Calculated properties

hexagonal LaNi₃Cu₂ (space group No. 191), +1.2% biaxial strain parallel to (0001) / r2SCAN+SOC / V/N 14.7 Å³ per atom
orthorhombic YRhAuCu (space group No. 47) / vdW-DF3-opt2 / V/N 16.8 Å³ per atom
cubic ZrIrCuIn (space group No. 216) / BEEF-vdW / V/N 17.5 Å³ per atom
trigonal Sc₃In₂YN₆ (space group No. 164) / PET-OMAD-S (machine-learned potential) / V/N 12.1 Å³ per atom
Ta4SiC2Sb (space group P-6m2) / DFT (LDA) / V/N 14.2 Å³ per atom
monoclinic YFAt₂ (space group No. 8) / r2SCAN+rVV10 / V/N 29.6 Å³ per atom
rock-salt CdS, +0.5% uniaxial strain parallel to [111] / DFT-PBEsol / V/N 19.8 Å³ per atom [measured: unstrained CdS (F-43m): volume 24.81 Å³/atom (diffraction)]
Heusler TiCo₂Al / rVV10 / V/N 12.5 Å³ per atom
orthorhombic Al₂PSb (space group No. 26) / DFT-PBEsol / V/N 24.4 Å³ per atom
Ru2Si3 (space group P-3m1) / DFT-HSE06 / V/N 13.8 Å³ per atom [measured: Ru2Si3 (P-4c2): volume 13.47 Å³/atom (diffraction)]
tetragonal LaPdSi (space group No. 109) / DFT-PBEsol / V/N 21.7 Å³ per atom
monoclinic AlZn₃P₂ (space group No. 12) / DFT-PBEsol / V/N 15.8 Å³ per atom
Rh3P3ICl5 (space group P31m) / DFT (LDA) / V/N 20.0 Å³ per atom
rhombohedral GeSi₈C (space group No. 160) / GFN1-xTB (tight binding) / V/N 20.0 Å³ per atom
trigonal Sr₂CaTe₃ (space group No. 164) / OFR2 / V/N 34.6 Å³ per atom
BaHfAu2Ga2 (space group Amm2) / SevenNet-l3i5 (machine-learned potential) / V/N 23.7 Å³ per atom
cubic IrPdCuGa (space group No. 216), at p = 10 GPa / optB88-vdW / V/N 13.4 Å³ per atom
tetragonal TiIrCuAl₆ (space group No. 99) / DFT-r2SCAN / V/N 17.4 Å³ per atom
cubic YAl (space group No. 221) / DFT-HSE06 / V/N 23.3 Å³ per atom
tetragonal Li₅PSe (space group No. 123) / DFT-r2SCAN / V/N 15.2 Å³ per atom
cubic NiLi (space group No. 221) / DFT-r2SCAN / V/N 10.8 Å³ per atom
trigonal PtPbBiO₆ (space group No. 149) / MACE-MPA-0 (machine-learned potential) / V/N 14.9 Å³ per atom
CdO (space group Fm-3m), -2.4% uniaxial strain along [001] / DFT (LDA) / V/N 12.5 Å³ per atom [measured: unstrained CdO (Fm-3m): volume 12.95 Å³/atom (diffraction)]
trigonal KNaZn₂P₂ (space group No. 164) / DFT-PBEsol / V/N 21.5 Å³ per atom